Calculated properties

When orthorhombic HfBr2I2 (Cmmm) is calculated with HSEsol, the calculated energy gap is 1.90 eV. We ran HSE12s on rhombohedral ScPd2Ga4 (R-3m) (+1% strain applied along the [11-20] axis) and found that its electronic DOS in a window of about ±0.2 eV centered on the Fermi energy is 0.286 states/eV per atom, its strain energy per atom is 0.530 meV/atom and its uniaxial stress σ (positive in tension) is 1.038 GPa. When NbMn2Ga (Fm-3m) is calculated with r2SCAN, the Debye temperature from elastic constants is 370.6 K. When tetragonal B4P3As (I-42m) (-1% strain applied along the [001] axis) is calculated with PBEsol, the strain energy per atom is 1.145 meV/atom and the uniaxial stress σ (positive in tension) is -2.954 GPa. When Ti3N2 (R-3c) is calculated with MACE-MPA-0 (machine-learned potential), the V/N is 11.2 Å^3/atom. We ran GW (G₀W₀@r2SCAN) on monoclinic Sn3Si2GeN8 (Cm) (at p = 10 GPa) and found that its calculated lowest direct bandgap is 2.618 eV. When SrGe2Br6 (C2/m) is calculated with r2SCAN+rVV10, the effective mass of electrons is 0.62 m0. We ran BLYP on orthorhombic TaMoRuRh5 (Pmm2) (in the unit cell of TaMoRuCo5) and found that its electronic DOS in a window of about ±0.2 eV centered on the Fermi energy is 0.473 states/eV per atom. We ran LDA on trigonal Hf2Sn3Te10 (P-3m1) and found that its electronic DOS in a window of about ±0.4 eV centered on the Fermi energy is 0.416 states/eV per atom. We ran PBEsol on Sc4C2SbAs (P-6m2) (+1% biaxial strain in the (11-20) plane, other dimensions held) and found that its electronic DOS in a window of about ±0.2 eV centered on the Fermi energy is 0.300 states/eV per atom, its strain energy per atom is 2.565 meV/atom and its ⟨σ∥⟩ (tension positive) is 2.521 GPa. We ran GAM on Al6C3N2 (R-3m) (-0.5% uniaxial strain along [1-100]) and found that its V/N is 11.2 Å^3/atom. Experimentally, unstrained Al6C3N2 (R-3m) has a volume of 11.08 Å³/atom (diffraction). When monoclinic Ti5Mo3C2N2 (C2) (+4.5% shear, axes [100] and [010]) is calculated with r2SCAN, the electronic DOS in a window of about ±0.4 eV centered on the Fermi energy is 0.568 states/eV per atom, the strain energy per atom is 6.694 meV/atom and the shear stress τ is 4.239 GPa. We ran r2SCAN-L on HfCuIn (P-62m) and found that its V/N is 18.2 Å^3/atom. When monoclinic NbW2AgAl5 (C2) (biaxially strained by +0.5% in the (100) plane) is calculated with PBEsol (remark: doubtful: it relaxed to a cell whose proportions differ from the given one's by over 8%), the electronic DOS in a window of about ±0.2 eV centered on the Fermi energy is 0.539 states/eV per atom, the strain energy per atom is 0.413 meV/atom and the ⟨σ∥⟩ (tension positive) is 0.880 GPa. When trigonal BeHg4S5 (P3m1) is calculated with PBEsol, the E_form is -0.27 eV per atom. When monoclinic Pb6S2SeTe3 (C2/m) (biaxially strained by +1.5% in the (001) plane) is calculated with HSE06, the calculated lowest direct bandgap is 1.079 eV and the median optical transition energy E_med is 2.773 eV. We ran LDA on HfNbS4 (P2/m) (remark: doubtful: it includes the strain energy of another functional's geometry) and found that its E_form is -1.40 eV per atom. When Mo2VSi2 (P4/mbm) (on the lattice of Ti2VSi2) is calculated with PBEsol, the electronic DOS in a window of about ±0.2 eV centered on the Fermi energy is 0.883 states/eV per atom. We ran r2SCAN on CsMnOsO6 (P312) and found that its a-axis lattice constant is 5.094 Å, its unit cell dimension c is 6.653 Å, its crystal density is 5.264 g/cc and its ⟨dNN⟩ is 2.017 Å. When rhombohedral Ga4Al3P2As5 (R3m) is calculated with HSE06, the calculated energy gap is 1.80 eV. When cubic cesium hexachlorocerate(IV) (Fm-3m) is calculated with PBEsol0, the calculated lowest direct bandgap is 4.362 eV. We ran HSE06 on orthorhombic lead metasilicate (Pmmn) and found that its calculated lowest direct bandgap is 4.771 eV, its mh* (harmonic average over directions) is 1.065 m0 and its median optical transition energy E_med is 8.894 eV. We ran PET-MAD-S 1.6 (machine-learned potential) on orthorhombic BaCaZn2Sn2 (Imm2) and found that its V/N is 28.7 Å^3/atom. When orthorhombic distrontium cuprate (Immm) (biaxially strained by +1.5% in the (100) plane) is calculated with r2SCAN, the calculated energy gap is 0.00 eV. When unstrained Sr2CuO3 (single-chain cuprate, Immm) is measured, the band gap is 1.5 eV. When Nb2RuCo3 (R-3m) is calculated with MACE-MPA-0 (machine-learned potential), the elastic constant C44 is 76.17 GPa, the ν (Hill average) is 0.364, the speed of sound (longitudinal, polycrystalline) is 6.132 km s⁻¹, the speed of sound (shear waves, polycrystal) is 2.833 km s⁻¹ and the Debye temperature from elastic constants is 399.8 K. When monoclinic CsRbAgAs (P21/m) is calculated with r2SCAN, the E_form is -0.48 eV per atom. When orthorhombic La2SbTe (Cmme) is calculated with vdW-DF3-opt2, the electronic DOS in a window of about ±0.4 eV centered on the Fermi energy is 0.475 states/eV per atom. We ran PET-OMat-S (machine-learned potential) on tetragonal CaPtPd2 (P4/mmm) and found that its Hill shear modulus is 37.60 GPa, its Hill Young's modulus EH is 100.9 GPa, its elastic constant C11 is 135.7 GPa, its elastic constant C12 is 93.74 GPa, its elastic constant C13 is 90.80 GPa and its elastic constant C33 is 135.4 GPa. When C15 PuNi2 is calculated with PBEsol, the net magnetic moment μ is 1.68 μ_B/atom. When tetragonal Li4Zn5 (I4/mmm) is calculated with r2SCAN, the electronic DOS in a window of about ±0.2 eV centered on the Fermi energy is 0.260 states/eV per atom. When RuMo4Ni (P3m1) is calculated with SOGGA, the V/N is 14.3 Å^3/atom. When monoclinic ordered CdS0.6Se0.4 (Cm) is calculated with PBE0, the calculated lowest direct bandgap is 2.448 eV.